Measurements on V (Im-3m) find a band gap of 0 eV (a metal, no gap). At the hybrid DFT (HSE06) level, cubic V (vanadium) [Fd-3m] shows a calculated band gap of 0.00 eV.
According to DFT (r2SCAN), a (100)-oriented monoclinic Au3InGaSb surface [P2_1/m] (7.7 Å film) has a calculated band gap of 0.00 eV.
At the HISS level, rhombohedral Mn3Fe2Co2 [R-3m] shows a calculated band gap of 0.00 eV.
According to DFT (PBEsol), a (10-10) film of VIrGa (about 12 Å thick (on the ordered crystal's own axes)) has a calculated band gap of 0.00 eV.